{"formula": "ordered GeZr0.5Ti0.5O3", "sg": "I4mm, no. 107", "xc": "DFT (r2SCAN)", "calculated density [g cm⁻³]": 4.710, "mean nearest-neighbour (NN) spacing [Å]": 1.950, "unit-cell parameter a [Å]": 5.420, "unit-cell edge length c [Å]": 9.130, "average Ge-site bond length (8 nearest neighbors) [Å]": 2.557}
{"formula": "FeReS4", "sg": "P2/m, no. 10", "xc": "DFT (PBEsol)", "calculated density [g cm⁻³]": 7.133, "mean nearest-neighbour (NN) spacing [Å]": 2.237, "unit-cell parameter a [Å]": 4.716, "unit cell dimension b [Å]": 3.270, "unit-cell edge length c [Å]": 5.591, "∠(a, c) of the conventional cell [deg]": 90.88}
{"formula": "O3-type sodium chromium disulfide", "xc": "DFT (PBE)", "calculated density [g cm⁻³]": 3.195, "mean nearest-neighbour (NN) spacing [Å]": 2.540, "unit-cell parameter a [Å]": 3.588, "unit-cell edge length c [Å]": 19.45, "average S-site bond length (3 nearest neighbors) [Å]": 2.435, "lab value": "density = 3.3 g/cm³ (caswellsilverite, calculated from cell, X-ray), a = 3.554 Å"}
{"formula": "WCo5", "sg": "Pmmm", "xc": "DFT (PBEsol)", "calculated density [g cm⁻³]": 11.89, "mean nearest-neighbour (NN) spacing [Å]": 2.427, "unit-cell parameter a [Å]": 2.555, "unit cell dimension b [Å]": 3.468, "unit-cell edge length c [Å]": 7.544, "average Co-site bond length (8 nearest neighbors) [Å]": 2.471}
{"formula": "LiAg2Al", "sg": "Pm-3m", "xc": "DFT (r2SCAN)", "calculated density [g cm⁻³]": 6.700, "mean nearest-neighbour (NN) spacing [Å]": 2.709, "unit-cell parameter a [Å]": 6.279}
{"formula": "Co6FeMn", "sg": "P4/mmm, no. 123", "xc": "DFT (PBEsol)", "remark": "doubtful", "calculated density [g cm⁻³]": 9.264, "mean nearest-neighbour (NN) spacing [Å]": 2.440, "average Co-site bond length (12 nearest neighbors) [Å]": 2.450}
{"formula": "AlCNbTi", "sg": "P3m1, no. 156", "xc": "DFT (PBEsol)", "calculated density [g cm⁻³]": 5.357, "mean nearest-neighbour (NN) spacing [Å]": 2.307, "unit-cell parameter a [Å]": 3.054, "unit-cell edge length c [Å]": 27.59}
{"formula": "CSi7", "sg": "Pmm2", "xc": "DFT (PBE)", "calculated density [g cm⁻³]": 2.474, "mean nearest-neighbour (NN) spacing [Å]": 2.145, "unit-cell parameter a [Å]": 3.650, "unit cell dimension b [Å]": 7.388, "unit-cell edge length c [Å]": 5.192, "average C-site bond length (4 nearest neighbors) [Å]": 2.011}
{"formula": "FeMnNi", "sg": "P3m1", "xc": "DFT (PBEsol)", "calculated density [g cm⁻³]": 9.222, "mean nearest-neighbour (NN) spacing [Å]": 2.369, "unit-cell parameter a [Å]": 2.427, "unit-cell edge length c [Å]": 5.982, "average Mn-site bond length (12 nearest neighbors) [Å]": 2.420}
{"formula": "BiSbTe3", "sg": "R3m", "xc": "PBE+D3(BJ)", "calculated density [g cm⁻³]": 7.286, "mean nearest-neighbour (NN) spacing [Å]": 3.063}
{"formula": "AuLa2PdSi4", "sg": "Amm2, no. 38", "xc": "DFT (PBEsol)", "calculated density [g cm⁻³]": 7.293, "mean nearest-neighbour (NN) spacing [Å]": 2.630, "unit-cell parameter a [Å]": 6.571, "unit cell dimension b [Å]": 4.148, "unit-cell edge length c [Å]": 11.59, "average Au-site bond length (6 nearest neighbors) [Å]": 2.592}
{"formula": "ordered Mg0.5Zn0.5Al2O4", "sg": "F-43m, no. 216", "xc": "DFT (r2SCAN)", "calculated density [g cm⁻³]": 4.101, "mean nearest-neighbour (NN) spacing [Å]": 1.917, "unit-cell parameter a [Å]": 8.079, "average Al-site bond length (6 nearest neighbors) [Å]": 1.914}
{"formula": "NdSmZn2", "sg": "Fm-3m, no. 225", "xc": "DFT (PBEsol)", "calculated density [g cm⁻³]": 7.501, "mean nearest-neighbour (NN) spacing [Å]": 3.127, "unit-cell parameter a [Å]": 7.222, "average Zn-site bond length (8 nearest neighbors) [Å]": 3.127}
{"formula": "tin disulfide", "sg": "I-42d, no. 122", "xc": "PBE+D3(BJ)", "calculated density [g cm⁻³]": 3.834, "mean nearest-neighbour (NN) spacing [Å]": 2.424, "unit-cell parameter a [Å]": 5.491, "unit-cell edge length c [Å]": 10.51, "minimum Sn–neighbor distance d_min [Å]": 2.424, "lab value": "SnS2 (berndtite (beta), P-3m1): density = 4.46 g/cm³"}
{"formula": "TaWGe4", "sg": "Cmmm", "xc": "DFT (PBEsol)", "calculated density [g cm⁻³]": 11.78, "mean nearest-neighbour (NN) spacing [Å]": 2.714, "unit-cell parameter a [Å]": 4.717, "unit cell dimension b [Å]": 8.303, "unit-cell edge length c [Å]": 4.717, "average Ge-site bond length (10 nearest neighbors) [Å]": 2.744}
{"formula": "ordered Sr0.5Ca0.5Hf0.5Ti0.5O3", "sg": "I-4, no. 82", "xc": "DFT (PBEsol)", "calculated density [g cm⁻³]": 6.108, "mean nearest-neighbour (NN) spacing [Å]": 2.076, "unit-cell parameter a [Å]": 5.525, "unit-cell edge length c [Å]": 8.016, "average Ti-site bond length (6 nearest neighbors) [Å]": 1.957}
{"formula": "Si2TaTi3Zn2", "sg": "Cmme, no. 67", "xc": "DFT (PBEsol)", "calculated density [g cm⁻³]": 7.282, "mean nearest-neighbour (NN) spacing [Å]": 2.711, "unit-cell parameter a [Å]": 7.748, "unit cell dimension b [Å]": 10.98, "unit-cell edge length c [Å]": 5.483}
{"formula": "ordered In0.625Al0.375P", "sg": "R3m, no. 160", "case": "R3m-type order, 38% pairs of dissimilar atoms", "xc": "DFT (PBEsol)", "calculated density [g cm⁻³]": 3.997, "mean nearest-neighbour (NN) spacing [Å]": 2.438, "unit-cell parameter a [Å]": 4.046, "unit-cell edge length c [Å]": 79.36}
{"formula": "Cr3Si-type trimolybdenum silicide", "xc": "DFT (PBE)", "calculated density [g cm⁻³]": 8.866, "mean nearest-neighbour (NN) spacing [Å]": 2.527, "unit-cell parameter a [Å]": 4.910, "average Mo-site bond length (14 nearest neighbors) [Å]": 2.853, "lab value": "density = 8.97 g/cm³ (cubic, theoretical density), a = 4.89 Å"}
{"formula": "AlAs2K2Na", "sg": "Ibam, no. 72", "xc": "DFT (PBE)", "calculated density [g cm⁻³]": 2.753, "mean nearest-neighbour (NN) spacing [Å]": 2.891, "unit-cell parameter a [Å]": 6.808, "unit cell dimension b [Å]": 15.11, "unit-cell edge length c [Å]": 6.522, "average Al-site bond length (4 nearest neighbors) [Å]": 2.558, "lab value": "density = 2.85 g/cm³ (orthorhombic, X-ray density)"}
{"formula": "Pd2GeSi", "sg": "Pm", "xc": "DFT (PBE)", "calculated density [g cm⁻³]": 8.487, "mean nearest-neighbour (NN) spacing [Å]": 2.527, "unit-cell parameter a [Å]": 6.201, "unit cell dimension b [Å]": 3.428, "unit-cell edge length c [Å]": 8.665, "∠(a, c) of the conventional cell [deg]": 92.36}
{"formula": "W6AlSiC4", "sg": "P-6m2", "xc": "DFT (PBEsol)", "calculated density [g cm⁻³]": 13.80, "mean nearest-neighbour (NN) spacing [Å]": 2.220, "unit-cell parameter a [Å]": 3.057, "unit-cell edge length c [Å]": 17.93, "average distance from the W site to the atoms in its nearest-neighbour shell [Å]": 2.146}
{"formula": "AlC2Ta3", "sg": "P6_3/mmc, no. 194", "xc": "DFT (PBE)", "calculated density [g cm⁻³]": 12.28, "mean nearest-neighbour (NN) spacing [Å]": 2.310, "unit-cell parameter a [Å]": 3.102, "unit-cell edge length c [Å]": 19.27, "average distance from the Ta site to the atoms in its nearest-neighbour shell [Å]": 2.208, "lab value": "density = 12.2 g/cm³ (theoretical density from lattice parameters), a = 3.09, c = 19.135 Å (293 K, diffraction)"}
{"formula": "ordered SnS0.5Se0.5", "sg": "Pmm2, no. 25", "xc": "DFT (PBEsol)", "calculated density [g cm⁻³]": 5.743, "mean nearest-neighbour (NN) spacing [Å]": 2.854, "unit-cell parameter a [Å]": 4.127, "unit cell dimension b [Å]": 5.858, "unit-cell edge length c [Å]": 4.167, "average Sn-site bond length (6 nearest neighbors) [Å]": 2.933}